## CuZnAlS3 (copper zinc aluminum sulfide) (#20), phosphorus at the sulfur position (PS)
a hydrogen-like model (on r2SCAN's band mass) results
remark: a hydrogen-like estimate
defect acceptor level above the valence band edge: 0.19 eV
deepest defect level measured from the nearest band edge: 0.19 eV

## Li3Zr2Ir4Te12 (lithium zirconium iridium telluride) (#6)
r2SCAN+rVV10 results
magnetic moment: 0.00 μB/atom

## Ti8O2N3 (C2/m), (20-1) surface
DFT (r2SCAN) results
surface energy per unit area: 1.61 J m-2

## Y2C (yttrium carbide) (#164), (0001) surface plane
DFT (r2SCAN) results
work function: 3.58 eV
observed: Y2C (R-3m): work function 2.9 eV (polycrystal, photoelectron spectroscopy)

## Cu3Mg2VO6 (copper magnesium vanadium oxide) (#12)
r2SCAN+rVV10 results
magnetic moment: 0.00 μB/atom

## Np2Te3 (neptunium telluride) (#166)
hybrid DFT (HSE06) results
calculated energy gap: 1.43 eV

## K5Cs2SbTe2 (#139)
DD-r2SCANH with spin-orbit coupling results
calculated energy gap: 2.32 eV

## RuWNb3Mg2Na (#129)
DFT (r2SCAN) results
magnetic moment: 0.00 μB/atom